Q: What does HSE give for the Nb-Pd compound Nb5Pd [Cmmm, orthorhombic] (remark: without LO-TO splitting)?
A: The top optical phonon is 239 cm-1.

Task: estimate the PET-OMAD-S (machine-learned potential) result for Pt2SSe [P-4m2, tetragonal] (-1% uniaxial deformation along [110]) (remark: without LO-TO splitting).
Answer: top optical phonon 419 cm-1

Task: estimate the GGA-PBEsol result for indium gallium aluminum antimonide (InGaAl3Sb5) [R3m, rhombohedral] (remark: without LO-TO splitting).
Answer: top optical phonon 322 cm-1

Task: estimate the HSE result for cadmium oxide (CdO) [Fm-3m, cubic] (biaxially strained by +0.8% in the (001) plane) (remark: without LO-TO splitting).
Answer: top optical phonon 273 cm-1
Experimentally, unstrained CdO (rocksalt, Fm-3m) has a highest zone-centre phonon of 262 cm⁻¹ (infrared measurements).

Q: What does r²SCAN give for CuFSrTe [P4/nmm, tetragonal] (+2.4% uniaxial deformation along [100]) (remark: without LO-TO splitting)?
A: The top optical phonon is 270 cm-1.

Q: What does GGA-PBEsol give for the Hf-Ta-Pt compound Hf2Ta3Pt [R-3m, rhombohedral] (remark: without LO-TO splitting)?
A: The top optical phonon is 250 cm-1.

Task: estimate the GGA-PBEsol result for GeSiSn [C2/m, monoclinic] (biaxially strained by -1.6% in the (100) plane) (remark: without LO-TO splitting).
Answer: top optical phonon 445 cm-1

Task: estimate the HSE result for Ga3InN3As [P3m1] (remark: without LO-TO splitting).
Answer: top optical phonon 720 cm-1

Q: What does r²SCAN give for the Zr-Nb-Ru compound ZrNbRu [I4mm, tetragonal] (remark: without LO-TO splitting)?
A: The top optical phonon is 262 cm-1.

Task: estimate the r²SCAN result for chalcopyrite GeMgP2 (+2% biaxial strain in (100), no Poisson relaxation) (remark: without LO-TO splitting).
Answer: top optical phonon 369 cm-1

Task: estimate the GGA-PBEsol result for barium lead fluoride (BaPbF6) [R-3, rhombohedral] (under +6.75% shear between [1-100] and [0001]) (remark: without LO-TO splitting).
Answer: top optical phonon 499 cm-1

Task: estimate the GGA-PBEsol result for Al5As3InSb3 [P3m1, trigonal] (biaxially strained by -0.5% in the (11-20) plane) (remark: without LO-TO splitting).
Answer: top optical phonon 369 cm-1

Task: estimate the GGA-PBEsol result for lithium mercury nitride (Li4HgN2) [R-3m, rhombohedral] (remark: without LO-TO splitting).
Answer: top optical phonon 643 cm-1

Q: What does LDA give for the Pd-Pt-Ag compound Pd2PtAg [P4/mmm, tetragonal] (remark: without LO-TO splitting)?
A: The top optical phonon is 217 cm-1.

Task: estimate the PET-MAD-S 1.6 (machine-learned potential) result for MoRhCu2 [P4/mmm] (remark: without LO-TO splitting).
Answer: top optical phonon 217 cm-1

Q: What does HSE06+D3(BJ) give for 1T-TaSe2 [P-3m1] (remark: without LO-TO splitting)?
A: The top optical phonon is 289 cm-1.

Task: estimate the PET-OMat-S (machine-learned potential) result for the V-Nb compound VNb2 [P-3m1, trigonal] (remark: without LO-TO splitting).
Answer: top optical phonon 177 cm-1

Task: estimate the r²SCAN result for cadmium manganese tin oxide (CdMn2SnO6) [R3, rhombohedral] (remark: without LO-TO splitting).
Answer: top optical phonon 603 cm-1

Q: What does HSE give for lanthanum indium germanide (La3In2Ge) [P-3m1, trigonal] (remark: without LO-TO splitting)?
A: The top optical phonon is 143 cm-1.

Task: estimate the r²SCAN result for the La-Sc-Pt-Zn compound LaScPt2Zn [I-4m2, tetragonal] (biaxially strained by -1.5% in the (001) plane) (remark: without LO-TO splitting).
Answer: top optical phonon 244 cm-1

Task: estimate the HSE06+D3 result for BrHIY [P63mc, hexagonal] (ε = +2% along [0001], all other strain components zero) (remark: without LO-TO splitting).
Answer: top optical phonon 1021 cm-1

Q: What does LDA give for AlGaS2Se [Cm, monoclinic] (+1% biaxial strain in (100), no Poisson relaxation) (remark: without LO-TO splitting)?
A: The top optical phonon is 492 cm-1.

Task: estimate the GGA-PBEsol result for As4Ga7Sb3 [R3m, rhombohedral] (4 GPa) (remark: without LO-TO splitting).
Answer: top optical phonon 272 cm-1

Task: estimate the r²SCAN result for CsLiI2 [P4/nmm] (remark: without LO-TO splitting).
Answer: top optical phonon 321 cm-1